Crystal, Space group, Case, Functional, Result, measured
tetragonal Al3Ni4, I4/mmm, -, PET-OMat-S (machine-learned potential), ΔHf -0.41 eV/atom, -
tetragonal Ti2WFe3, P4/mmm, -, PBEsol, bulk modulus 216 GPa, -
tetragonal C8H32N4O16P4, I-4, -, SevenNet-l3i5+D3(BJ) (machine-learned potential), average volume per atom 8.9 Å³/atom, -
cesium silver antimony chloride double perovskite, -, -, SevenNet-0 (machine-learned potential), average volume per atom 32.0 Å³/atom, "volume 30.32 Å³/atom (213 K, diffraction)"
cubic Cr3Au, Pm-3n, -, BEEF-vdW, lowest zone-center optical phonon frequency (negative if imaginary) 63.08 cm⁻¹, -
tetragonal Co3Pt, I4/mmm, -4.5% strain applied along the [001] axis, MACE-MPA-0 (machine-learned potential), strain energy per atom 17.45 meV atom⁻¹; uniaxial stress (tension positive) -9.116 GPa, -
orthorhombic carbon diselenide, Cmce, -, r2SCAN+rVV10, length of lattice vector a 6.566 Å; cell length b 5.814 Å; length of lattice vector c 8.885 Å; mass per unit volume 3.328 g/cm3; average nearest-neighbor distance 1.694 Å; minimum first-shell distance around C 1.694 Å, -
ScBiO4, Cmmm, at 2 GPa, r²SCAN, theoretical band gap 0.81 eV, -
Be2Zn3Te5, R3m, -, PBEsol, electron band mass 0.43 m0, -
Heusler NbCo2Al, Fm-3m, -, SOGGA, average volume per atom 12.7 Å³/atom, -
orthorhombic NbRhCu2Ni2, Imm2, -, HISS, electronic density of states near the Fermi level (within about 0.2 eV) 0.426 states/eV per atom, -
trigonal AuBiCo6In4, P3m1, -, vdW-DF2, electronic density of states near the Fermi level (within about 0.4 eV) 1.110 states/eV per atom; spin polarization near EF -51.11 %; largest local magnetic moment (spin contribution) 1.657 μB, -